First-principles data

Task: estimate the r2SCAN meta-GGA result for VSi₂ [No. 70].
Answer: mass density 4.740 g/cm³, average nearest-neighbour interatomic distance 2.454 Å, a-axis length 4.508 Å, unit-cell parameter b 7.963 Å, cell parameter along the c axis 8.362 Å and shortest V–X distance (X any atom) 2.480 Å
Measurements on VSi2 (C40, P6222) find a density of 4.71 g/cm³ (calculated from X-ray cell).

Task: estimate the rev-vdW-DF2 result for r-BN (+2% biaxial strain in the (0001) plane, other dimensions held) (remark: without LO-TO splitting).
Answer: ω_max(Γ) 1236 cm⁻¹
Experimentally, unstrained BN (rhombohedral, ABC stacking, R3m) has a highest zone-centre phonon of 1366 cm⁻¹ (powder, Raman spectroscopy).

Q: What does HSE06 hybrid DFT give for ScHfTaO₆ [No. 102]?
A: The computed minimum direct band gap is 5.145 eV.

Q: What does HSE06 hybrid DFT give for Pd₂PtAu [No. 123]?
A: The lowest optical phonon frequency at Γ (imaginary shown as negative) is 76.04 cm⁻¹.